{"compound": "In5GaPAs5", "space_group": "#156", "system": "(0001) in-plane biaxial strain of +1.5%", "method": "HSE03", "computed smallest direct gap [eV]": 0.290}
{"compound": "Ba4PbSn5O15", "space_group": "#123", "system": "(001) in-plane biaxial strain of -2%", "method": "PET-OMAD-S (machine-learned potential)", "volume [A^3/atom]": 13.6}
{"compound": "beta-MgCl2", "space_group": "P-3m1", "system": "+1.5% biaxial strain in the (0001) plane, other dimensions held", "method": "PET-OMat-S+D3(BJ) (machine-learned potential)", "strain energy Es [meV atom⁻¹]": 2.726, "mean biaxial stress (tension positive) [GPa]": 1.303}
{"compound": "Li6NAs", "space_group": "#187", "method": "WC", "remark": "doubtful: the gap is so narrow that the bands may be inverted", "direction-averaged hole mass mh (harmonic mean) [m_e]": 0.429}
{"compound": "ordered Ga0.4In0.2Al0.4N", "space_group": "#160", "method": "B3LYP", "computed smallest direct gap [eV]": 3.538}
{"compound": "TaNbN2", "space_group": "Fdd2", "method": "GGA-PBE", "remark": "doubtful: it includes the strain energy of another functional's geometry", "ΔEf [eV per atom]": -1.28}
{"compound": "NbP", "space_group": "#109", "system": "(110) in-plane biaxial strain of +3%", "method": "AM05", "volume [A^3/atom]": 16.2}
{"compound": "HfNb3S8", "space_group": "#123", "system": "P = 5 GPa", "method": "GGA-PBE", "computed electronic band gap [eV]": 0.00}
{"compound": "LiGaO2", "space_group": "P4/mmm", "system": "+1.6% uniaxial strain along [001], other dimensions held", "method": "HSE06@PBE", "computed electronic band gap [eV]": 2.89, "experimental value": "unstrained LiGaO2 (Pna21): band gap = 5.6 eV (powder, optical band gap)"}
{"compound": "ordered BaHf0.75Zr0.25S3", "space_group": "#2", "system": "uniaxial strain ∥ [001]: -1%", "method": "HSE06@PBE", "computed smallest direct gap [eV]": 2.163}
{"compound": "CaSc2ZrO6", "space_group": "#123", "method": "GGA-PBEsol", "computed smallest direct gap [eV]": 1.426}
{"compound": "KV4Mn3O12", "space_group": "P1", "method": "PBE+U", "ΔEf [eV per atom]": -2.30}
{"compound": "Na2Ba6BiSbO12", "space_group": "#148", "method": "SevenNet-l3i5 (machine-learned potential)", "c44 [GPa]": 35.03, "polycrystalline Poisson's ratio ν (Hill average)": 0.287, "longitudinal sound velocity vl (polycrystalline) [km/s]": 4.648, "S-wave velocity of the polycrystalline material [km/s]": 2.540, "elastic Debye temperature θD [K]": 323.9}
{"compound": "CuAu-type In0.5Ga0.5As", "method": "GGA-PBEsol", "min. optical phonon freq. at Γ (imag. as negative) [cm-1]": 57.78}
{"compound": "W3ReS4Te4", "space_group": "#6", "method": "PET-OMat-S (machine-learned potential)", "remark": "doubtful: it includes the strain energy of another functional's geometry", "ΔEf [eV per atom]": -0.28}
{"compound": "Pb4HgSnTe6", "space_group": "#164", "method": "DFT-LDA", "computed smallest direct gap [eV]": 0.664}